Ti₃V₂C₂N₃ (R3m) / GFN1-xTB (tight binding) / cell volume per atom 9 Å³/atom
AlB₅N₆ (P6̄2m) / GFN1-xTB (tight binding) / cell volume per atom 10 Å³/atom
ordered CdTe₀.₇₅Se₀.₂₅ (P4̄3m), (111) biaxial strain, ε = +1.5% / LDA / cell volume per atom 32 Å³/atom
YPb₃ (Pm3̄m), P = 10 GPa / r2SCAN+SOC / cell volume per atom 25 Å³/atom [experiment: YPb3 (Pm-3m) at ambient pressure: volume = 27.89 Å³/atom (diffraction)]
C1b MnNiSb / r2SCAN / cell volume per atom 17 Å³/atom [experiment: volume = 17.29 Å³/atom (diffraction)]
HfNb3O8 (Cmmm) / PBE / cell volume per atom 12 Å³/atom
rutile TiO2 (P42/mnm), -2.4% biaxial strain in the (100) plane / PBE / cell volume per atom 10 Å³/atom [experiment: unstrained TiO2 (P42/mnm): volume = 10.41 Å³/atom (diffraction)]
high quartz (silicon dioxide) / non-SCC DFTB (tight binding) / cell volume per atom 13 Å³/atom [experiment: volume = 13.23 Å³/atom (diffraction)]
zinc telluride (P6₃mc), (0001) biaxial strain, ε = -1% / Stillinger-Weber (force field) / cell volume per atom 28 Å³/atom [experiment: unstrained ZnTe (F-43m): volume = 28.08 Å³/atom (diffraction)]
Hg₆S₅Se (P4̄m2) / PET-OMAD-S+D3(BJ) (machine-learned potential) / cell volume per atom 25 Å³/atom
ordered Hf₀.₂₅Ti₀.₇₅O₂ (Cmmm), (001) biaxial strain, ε = +1% / LDA / cell volume per atom 11 Å³/atom
ordered Zr₀.₇₅Ti₀.₂₅PtSi (Pm), (001) biaxial strain, ε = +2% / PBEsol / cell volume per atom 16 Å³/atom
CsCl-type RhIn / vdW-DF-C09 / cell volume per atom 16 Å³/atom [experiment: volume = 16.32 Å³/atom (diffraction)]
cubic perovskite PbSnO3 (Pm-3m) / PBE / cell volume per atom 14 Å³/atom [experiment: PbSnO3 (Fd-3m): volume = 15.39 Å³/atom (diffraction)]
K₂TiMoO₆ (P4/mmm), P = 15 GPa / PBEsol / cell volume per atom 11 Å³/atom
Li₂CuBi (Fm3̄m) / PBE / cell volume per atom 17 Å³/atom
RbKAl2F8 (Cmmm) / rVV10 / cell volume per atom 14 Å³/atom
PtNi₂ (Immm), [100] axis strained uniaxially by -2% / PBEsol / cell volume per atom 12 Å³/atom
four-layer hexagonal barium ruthenate, (0001) biaxial strain, ε = +3% / PBE / cell volume per atom 15 Å³/atom [experiment: unstrained BaRuO3 (R-3m): volume = 13.78 Å³/atom (diffraction)]
Fe₄PtNi₃ (Cmmm), [010] axis strained uniaxially by +1% / PBE / cell volume per atom 12 Å³/atom
gold (Fm3̄m) / r2SCAN+rVV10 / cell volume per atom 17 Å³/atom [experiment: volume = 16.88 Å³/atom (293 K, diffraction)]
ordered Ti₀.₅Hf₀.₅C (R3̄m) / PBEsol / cell volume per atom 11 Å³/atom
RbCu₄Te₃ (P4/mmm) / PET-MAD-S 1.6 (machine-learned potential) / cell volume per atom 24 Å³/atom
ordered HgSe₀.₇₅Te₀.₂₅ (P3m1) / PBEsol+D3(BJ) / cell volume per atom 29 Å³/atom